Sr3Ge2As4 (P21/c): theory against experiment

Volume
- calculated, DFT (PBEsol): 26.87 Å³/atom
- calculated, r2SCAN+rVV10: 27.15 Å³/atom
- calculated, PET-MAD-S 1.6 (machine-learned potential): 27.6 Å³/atom
- expt.: 27.21 Å³/atom (diffraction)